Calculated properties

Compound & Space group & System & Method & Remark & Mean electron mass [m_e] & experiment \\
\hline
Li$_{10}$SiP$_2$Se$_{12}$ & P4$_2$mc, No. 105 & -0.5% uniaxial strain parallel to [100] & HSE06 hybrid DFT & - & 0.46 & - \\
Cd$_6$MgZnS$_6$Se$_2$ & Fmm2, No. 42 & +3.6% equibiaxial strain in (010) & AK13 & - & 0.29 & - \\
K$_2$SiAsP & Ima2, No. 46 & - & r2SCAN meta-GGA & - & 0.78 & - \\
Na$_2$ThP$_2$ & P-3m1, No. 164 & - & HSE06 hybrid DFT & - & 0.58 & - \\
LaHI2 & R3m & - & rVV10 & doubtful & 1.61 & - \\
zinc telluride & P6$_4$22, No. 181 & under 2 GPa pressure & GLLB-SC & - & 0.07 & ZnTe (F-43m) at ambient pressure: electron mass = 0.13 m_e \\
LaSn$_2$BiO$_6$ & R-3, No. 148 & +1% uniaxial strain parallel to [11-20] & DFT (PBEsol) & - & 0.97 & - \\
BaAu2SiSe4 & I222 & - & optB88-vdW & - & 0.25 & - \\
Cu$_2$MnHfS$_4$ & I-42m, No. 121 & -1% equibiaxial strain in (010) & DFT (PBEsol) & - & 0.82 & - \\
WMo2Se4Te2 & P3m1 & +1.2% uniaxial strain along [11-20] & r2SCAN+D3(BJ) & - & 0.66 & - \\
BeZn3SeTe3 & Amm2 & - & r2SCAN meta-GGA & - & 0.15 & - \\
red lead (Pb$_3$O$_4$) & - & +2% equibiaxial strain in (100) & DFT (PBEsol) & - & 0.37 & - \\